Simulation summary

- MgPb4SSe4 (#107), (110) plane strained biaxially by +1.6%: PBE unit cell dimension a 4.340 Å, length of lattice vector c 30.67 Å, density 6.906 g/cm³, average nearest-neighbour interatomic distance 2.856 Å, minimum distance from Pb to its nearest neighbors 2.859 Å, longest Pb bond length in the first coordination shell 3.587 Å
- GeSi7 (Pmm2): LDA lowest zone-centre optic mode frequency (negative when imaginary) 109.5 cm^-1
- Mn6Ni2CN (P4/mmm): PET-OMat-S (machine-learned potential) (remark: without LO-TO splitting) maximum zone-center phonon frequency (no LO-TO splitting) 692 cm^-1
- Ta3VN4O4 (#8): r2SCAN (remark: doubtful) hole effective mass (harmonic mean over directions) 1.556 m_0
- Li6AsO5Cl (#216): SevenNet-l3i5 (machine-learned potential) lowest zone-centre optic mode frequency (negative when imaginary) -111.8 cm^-1
- 2H-CuAlO2 (P63/mmc): PBEsol (remark: doubtful) hole effective mass (harmonic mean over directions) 4.431 m_0 [expt.: CuAlO2 (delafossite 3R, R-3m): hole mass 0.9 m_e (single crystal, in the basal plane, 300 K, ARPES)]
- sinoite (Si2N2O): PBEsol unit cell dimension a 8.931 Å, cell parameter along the b axis 5.521 Å, length of lattice vector c 4.868 Å, density 2.773 g/cm³, average nearest-neighbour interatomic distance 1.671 Å, minimum distance from Si to its nearest neighbors 1.633 Å [expt.: a = 8.871, b = 5.491, c = 4.85 Å (diffraction, on the paper's own axes), density 2.8 g/cm³ (theoretical (fully dense) density)]
- V4HCl (P-1): PET-OMat-S (machine-learned potential) (remark: without LO-TO splitting) maximum zone-center phonon frequency (no LO-TO splitting) 875 cm^-1
- In4AlP3As2 (#160): PBEsol formation energy -0.24 eV/atom
- CdGeS2 (#140), (001) plane strained biaxially by +1.2%: revTPSS electronic density of states at the Fermi level N(EF) 0.356 states/eV per atom
- SbBN2 (#164), +1.5% uniaxial strain parallel to [0001]: HSE06@PBE computed minimum direct band gap 2.708 eV
- Sn2CGe (#115): PBE (remark: without LO-TO splitting) maximum zone-center phonon frequency (no LO-TO splitting) 455 cm^-1